Simulation summary

SnGe in Pmma, +1.6% uniaxial strain along [100], other dimensions held
functional: DFT-PBEsol
energy relative to the unstrained cell: 1.746 meV/atom
uniaxial stress, positive in tension: 1.369 GPa

NaBiHf2O6 in P4mm
functional: DFT-PBEsol
remark: doubtful
hole mass (harmonic mean over directions): 1.808 m_e

zinc blende NbN
functional: DFT-r2SCAN
volume: 13.4 Å³/atom
experimental value: NbN (Fm-3m): volume = 10.50 Å³/atom (diffraction)

SnTiBa2O6 in P4/mmm, +2.4% axial strain in the [001] direction
functional: rigid-ion Morse (force field)
energy relative to the unstrained cell: 3.930 meV/atom
uniaxial stress, positive in tension: 3.815 GPa

NaBiNH in R3m
functional: rev-vdW-DF2
electron effective mass: 0.60 m_e

HfSi3CGe3 in Pmm2
functional: DFT-PBEsol
density: 5.302 g/cm³
mean distance to the nearest neighbour: 2.177 Å
lattice constant a: 3.864 Å
lattice constant b: 7.174 Å
lattice constant c: 5.566 Å
mean distance from the Hf site to its 2 nearest neighbours: 2.175 Å

Ni3Co3Fe2 in P4mm, ε_biax = +1.5% in the (001) plane
functional: DFT-PBEsol
magnetic moment: 1.49 μB/atom

Ti3SeS2 in P-6m2
functional: PET-OMat-S (machine-learned potential)
shear modulus (Hill average): 92.69 GPa
Young's modulus (Hill average): 223.4 GPa
elastic constant C11: 203.3 GPa
elastic constant C12: 68.80 GPa
elastic constant C13: 78.66 GPa
elastic constant C33: 298.2 GPa

TaAgP2 in R-3m
functional: DFT-PBEsol
density of states within about 0.2 eV of the Fermi level: 0.350 states/eV per atom
mean Fermi velocity: 3.972 10⁵ m/s

Ag
functional: r2SCAN+rVV10
volume: 17.0 Å³/atom
experimental value: volume = 16.87 Å³/atom (diffraction)

InBiO2S in I4mm
functional: SevenNet-0 (machine-learned potential)
remark: without LO-TO splitting
highest zone-center phonon: 517 cm-1

ordered Hf0.75Ti0.25N in R-3m, +3% biaxial strain in (0001), no Poisson relaxation
functional: optB88-vdW
density of states within about 0.2 eV of the Fermi level: 0.357 states/eV per atom
energy relative to the unstrained cell: 36.48 meV/atom
mean in-plane stress, positive in tension: 16.07 GPa

hexagonal LaCl3, ε_biax = -2.4% in the (0001) plane
functional: HSE06@PBE
calculated band gap: 6.82 eV
experimental value: unstrained LaCl3 (P63/m): band gap = 7.0 eV

Ti3SrBa2O9 in Cmmm, ε_biax = +1.5% in the (001) plane
functional: rigid-ion Morse (force field)
energy relative to the unstrained cell: 3.718 meV/atom
mean in-plane stress, positive in tension: 3.093 GPa

ordered HgSe0.5Te0.5 in P-4m2
functional: MACE-MPA-0 (machine-learned potential)
remark: without LO-TO splitting
highest zone-center phonon: 128 cm-1

NbPF in Cmmm, -3.6% axial strain in the [010] direction
functional: DFT-PBEsol
density of states within about 0.2 eV of the Fermi level: 0.501 states/eV per atom
uniaxial stress, positive in tension: -13.70 GPa

Al2GaInO6 in R3, +1.6% biaxial strain in (0001), no Poisson relaxation
functional: DFT-PBE
electron effective mass: 0.26 m_e

Cr5P4I4 in P3m1
functional: DFT-PBEsol
volume: 20.7 Å³/atom

Cr2S3 in R-3, +0.8% axial strain in the [0001] direction
functional: DFT (LDA)
mean transverse strain: -0.220 %

InS in C2/m, +1% biaxial strain in (001), no Poisson relaxation
functional: r2SCAN+rVV10
calculated band gap: 1.35 eV
experimental value: unstrained InS (Pnnm): band gap = 1.9 eV (single crystal, 300 K, optical measurements)

1T-HfS2 in P-3m1, [1-100], [11-20] shear strain component = +2.25%
functional: DFT-r2SCAN
calculated band gap: 1.14 eV
experimental value: HfS2 (P-3m1): band gap = 1.96 eV (n-type)

BiKF6 in P4_2/mcm, at 8 gigapascals
functional: HSE06@PBE
calculated band gap: 5.27 eV

WHfS2Se2, two-dimensional crystal
functional: RPBE
work function: 4.94 eV

MnCdO2 in R-3m, ε_biax = -2.4% in the (0001) plane
functional: AM05
magnetic moment: 1.24 μB/atom

Ag6InSn in P4/mmm, +3% biaxial strain in the (001) plane, other dimensions held
functional: DFT-PBE
mean in-plane stress, positive in tension: 3.898 GPa

CsCl-type TlI in Pm-3m
functional: r2SCAN+rVV10
shear modulus (Hill average): 10.32 GPa
Young's modulus (Hill average): 26.93 GPa
energy relative to the Cmcm structure: 9.40 meV/atom
Poisson's ratio (Hill average): 0.304
longitudinal speed of sound in a polycrystal: 2.220 km/s

LiCrRu2 in Fm-3m
functional: PET-MAD-S 1.6 (machine-learned potential)
volume: 12.2 Å³/atom

RbInTe2 in I4/mcm
functional: DFT-PBE
calculated smallest direct gap: 1.402 eV

W2CsO6 in Fd-3m
functional: SevenNet-0 (machine-learned potential)
volume: 16.1 Å³/atom

ordered Hf0.5Ti0.5N in P4/mmm
functional: DFT-PBEsol
lowest optical phonon at the zone centre (negative if imaginary): 208.0 cm⁻¹

ordered Cd0.5Zn0.5S in P3m1, -3% biaxial strain in (11-20), no Poisson relaxation
functional: HSE06@PBE
calculated band gap: 2.61 eV

Sn3La5 in P6_3/mcm
functional: DFT-PBE
density of states within about 0.4 eV of the Fermi level: 1.143 states/eV per atom